Calculated properties

Formula  Symmetry  Case  Theory  Remark  Result  experimental value
Mn2 O7 Y2  Fd3̄m  -  GGA-PBEsol  -  hole effective mass (harmonic mean over directions) 1.965 m0; maximum atom-resolved spin moment 2.482 Bohr magnetons  -
Cd2 Mg1 O4 Sn1  Amm2  -  SCAN  -  theoretical band-gap energy 1.05 eV  -
Ag1 Au1 Pd2 Zn2  P6̄m2  -  SevenNet-l3i5 (machine-learned potential)  -  mean atomic volume 15.9 Å^3/atom  -
Ge1 I2  -  2D form  GGA-PBE  -  lowest optical-branch frequency at the BZ center (negative for an imaginary mode) 67.16 cm⁻¹  -
Al8 Cr4 Tm1  I4/mmm  -  GGA-PBE  -  heat of formation -0.21 eV/atom  -
Bi2 Mn1 Sr1  I4̄m2  +0.75% uniaxial strain along [110]  B3LYP  -  magnetic moment 0.00 μ_B/atom  -
beta-PbO2  P42/mnm  -3% uniaxial strain along [001]  SevenNet-l3i5 (machine-learned potential)  -  mean atomic volume 14.6 Å^3/atom  unstrained PbO2 (P42/mnm): volume = 13.87 Å³/atom (diffraction)
Ni5 Pd2 Pt1  P4/mmm  on the lattice of Mn2PtNi5  GGA-PBEsol  -  nearest-neighbor distance averaged over all atoms 2.492 Å; average distance from the Pd site to its 12 nearest neighbors 2.532 Å  -
HfTi2W3N6  P3m1  +2% biaxial strain in the (0001) plane  r2SCAN+SOC  -  N(E) within ~0.4 eV of EF 0.385 states/eV per atom  -
Ti3InN4  Pm-3m  -  PET-OMAD-S (machine-learned potential)  without LO-TO splitting  top zone-centre optical mode 643 cm⁻¹  -
As1 Bi1 Ga1 In1  R3m  on the lattice of GaInAsSb  PET-MAD-S 1.6 (machine-learned potential)  without LO-TO splitting  top zone-centre optical mode 250 cm⁻¹  -
Al2 Lu1 O6 Y1  R32  -  r²SCAN  -  hole effective mass (harmonic mean over directions) 0.936 m0  -
ordered Ge₀.₇₅Si₀.₂₅  P4̄m2  -  GFN1-xTB (tight binding)  without LO-TO splitting  top zone-centre optical mode 322 cm⁻¹  -
Ga1 Si1 Y1  P6̄2m  -  SevenNet-l3i5 (machine-learned potential)  -  compression modulus 70 GPa  -
O3 Sb1 Ti1  R3m  -  LAK  -  magnetic moment 0.20 μ_B/atom  -
MnCo2Ga  Fm-3m  on the lattice of MnCo2Sb  GGA-PBEsol  -  magnetic moment 1.07 μ_B/atom  unstrained MnCo2Ga (cubic Heusler, Fm-3m): saturation moment per atom = 1.01 μB
Se2 Ta1  -  2D form, +0.75% uniaxial strain along a shortest lattice vector  r²SCAN  -  N(E) within ~0.2 eV of EF 0.770 states/eV per atom; strain energy per atom 0.573 meV per atom; σ2D (uniaxial, tensile positive) 0.693 N/m  -
MoSSe  P3m1  +1.5% biaxial strain in the (0001) plane  PET-OMAD-S+D3(BJ) (machine-learned potential)  -  mean atomic volume 17.8 Å^3/atom  -
ordered LiTa₀.₅Nb₀.₅O₃  R3  +1.2% uniaxial strain along [11-20]  GGA-PBEsol  -  unit cell dimension a 5.146 Å; unit cell dimension c 13.75 Å; density 6.019 g/cm³; nearest-neighbor distance averaged over all atoms 1.933 Å; shortest bond length from Ta to its first coordination sphere 1.905 Å; longest Ta–neighbour distance in the first coordination sphere 2.091 Å  -
C2 Hf2 N1 Zr1  P3m1  -  GGA-PBEsol  -  heat of formation -1.38 eV/atom  -
Cs1 F6 Hf1 Rb1  P3m1  -  LAK  doubtful: it includes the strain energy of another functional's geometry  heat of formation -3.83 eV/atom  -
ordered Ga₀.₂₅In₀.₇₅P₀.₅Sb₀.₅  R3m  -  SevenNet-l3i5 (machine-learned potential)  -  modulus of rigidity (Hill average) 18.45 GPa; isotropic Young's modulus in the Voigt–Reuss–Hill (VRH) scheme 48.21 GPa; elastic stiffness constant C11 65.31 GPa; elastic stiffness constant C12 30.55 GPa; elastic stiffness constant C13 25.51 GPa; elastic stiffness constant C33 80.75 GPa  -
Al1 As3 Ga2  Cc  -  GGA-PBE  -  density 4.540 g/cm³; nearest-neighbor distance averaged over all atoms 2.487 Å; unit cell dimension a 7.050 Å; lattice parameter b 12.21 Å; unit cell dimension c 7.051 Å; lattice angle β of the conventional cell 109.5 °  -
2H delafossite CuGaO₂  -  +3% biaxial strain in the (0001) plane, other dimensions held  r2SCAN+D3(BJ)  -  electron band mass 0.48 m0  -